monoclinic ordered Gd$_{3}$Ga$_{0.875}$Al$_{0.125}$O$_{6}$ (No. 8) / r²SCAN / bulk modulus 145 GPa
monoclinic YHf$_{5}$N$_{6}$ (No. 12) / r²SCAN / density 12.30 g/cm³ / energy above competing phases 43 meV/atom / cohesive energy 7.28 eV/atom / states at Fermi level 0.28 per eV per atom
monoclinic Ca$_{3}$Si$_{2}$P$_{4}$ (No. 14), $\mathrm{K_{Ca}}$ / the study of a defect (r2SCAN, against HSE06's band edges) / defect's formation energy in mid-gap, under the growth that favours it 0.83 eV
tetragonal BaLa$_{2}$Te$_{4}$ (No. 122), (100) slab / the study of adsorption in HSE06+D4 (starting from r2SCAN+rVV10's structures) (remark: at this coverage) / adsorption energy of H by HSE06+D4 0.93 eV
Zr2TiN3 (Immm), neutral N vacancy, N-rich / r²SCAN / formation energy 3.43 eV
tetragonal ordered Mg$_{0.5}$Hg$_{0.5}$SiAs$_{2}$ (No. 82), $\mathrm{Sc_{Si}}$ / the study of a defect (r2SCAN, against HSE06's band edges) / defect's formation energy in mid-gap, under the growth that favours it 1.86 eV / defect's formation energy in mid-gap on its cheapest site, under the growth that favours it 1.81 eV
hexagonal gadolinium indate / r²SCAN / flatness of the equilibrium shape 1 / mean surface energy of the equilibrium shape 1.18 J/m² / formation energy of a 5 nm particle -2.646 eV per atom
tetragonal Hf$_{2}$ZrGe$_{2}$ (No. 127), (100) slab / r²SCAN / surface energy 1.97 J/m²
Zr5Ga3C (P63/mcm), (21-32) surface / r²SCAN / work function 3.50 eV
CsCl-type ZrOs / LDA / shear modulus 108 GPa / Young's modulus 281 GPa
cubic In$_{4}$GeS$_{4}$ (No. 205), vanadium at the Ge position / the study of a defect (r2SCAN, against HSE06's band edges) / defect's formation energy in mid-gap, under the growth that favours it 2.98 eV
tetragonal ditungsten nitride (W$_{2}$N) (No. 141) / r2SCAN+rVV10 / volume 12.0 Å³ per atom
Sc2Ti2O7 (I-4) / r2SCAN+rVV10 / density 4.14 g/cm³ / energy above competing phases 69 meV/atom / cohesive energy 7.02 eV/atom
orthorhombic ordered W$_{0.5}$Mo$_{0.5}$ (No. 65) / r²SCAN / elongation of the equilibrium shape 1.01 / flatness of the equilibrium shape 1 / mean surface energy of the equilibrium shape 3.38 J/m² / formation energy of a 5 nm particle 0.413 eV per atom / sphericity of the equilibrium shape 0.96
tetragonal YPd$_{2}$Si$_{2}$ (No. 139), (101) slab / r²SCAN / surface energy 1.66 J/m²
hexagonal Ti$_{2}$Cr$_{3}$Si (No. 194), (21$\bar{3}$0) slab, treated as non-magnetic / r²SCAN / work function 3.88 eV
rhombohedral Fe$_{6}$CoGe (No. 160) / r²SCAN / largest atomic moment 2.86 μB / magnetisation 2.13 T / size of the spin polarisation at Fermi level 39 % / lead of parallel spins over the best other order 45 meV per magnetic atom
GaAl3O6 (R-3), interstitial Zn / the study of a defect (r2SCAN, against HSE06's band edges, with one trapped carrier's self-interaction removed) / defect's formation energy in mid-gap, under the growth that favours it 4.03 eV / interstitial's formation energy in mid-gap, from its element 3.65 eV
In2SiTe6 (C2/c), (11-1) surface / r²SCAN / surface energy 0.12 J/m²
orthorhombic lithium manganese(III) oxide / r2SCAN+U / free energy of adsorbed OH 1.19 eV / overpotential of oxygen evolution 0.84 V / free energy of the step from OH to O 2.07 eV / distance from 1.6 eV of the free energy of the step from OH to O 0.47 eV
triclinic NiGaO$_{3}$ (No. 2) / r2SCAN+U / density 6.21 g/cm³ / energy above competing phases 113 meV/atom
tetragonal W$_{2}$MnB$_{2}$ (No. 127) / r²SCAN / volume 10.6 Å³ per atom [experimental value: volume 10.58 Å³/atom (diffraction)]
6H-CaAlSi / r²SCAN / bulk modulus 60 GPa
monoclinic MgZn$_{2}$S$_{3}$ (No. 9) / r2SCAN+rVV10 / volume 20.4 Å³ per atom
cubic CaSnF$_{6}$ (No. 225) / r2SCAN+rVV10 / density 3.06 g/cm³ / energy above competing phases 15 meV/atom / cohesive energy 4.68 eV/atom
monoclinic calcium tin oxide (CaSnO$_{3}$) (No. 12) / r²SCAN / formation energy -2.35 eV per atom
GaAlN2 (Pna21), neutral N vacancy, N-rich / r²SCAN / formation energy 5.17 eV
tetragonal barium triselenide (BaSe$_{3}$) (No. 113), (101) slab / band alignment in G0W0 (on r2SCAN's bands) (remark: about 0.8 eV more on a face of like energy) / ionisation energy by G0W0 5.73 eV / electron affinity by G0W0 at the most stable face 3.45 eV
Ag2BiCuSe4 (I-42m) / r2SCAN+rVV10 / bulk modulus 58 GPa
hexagonal Tb$_{6}$CoBi$_{2}$ (No. 189) / r²SCAN / density 9.43 g/cm³ / states at Fermi level 0.71 per eV per atom
cubic ordered CaMg$_{0.5}$Zn$_{0.5}$ (No. 225) / r²SCAN / density 2.56 g/cm³ / energy above competing phases 66 meV/atom / cohesive energy 1.95 eV/atom / states at Fermi level 0.72 per eV per atom
tetragonal ordered Sn$_{0.75}$Ge$_{0.25}$ (No. 115) / r2SCAN+rVV10 / shear modulus 29 GPa / Young's modulus 72 GPa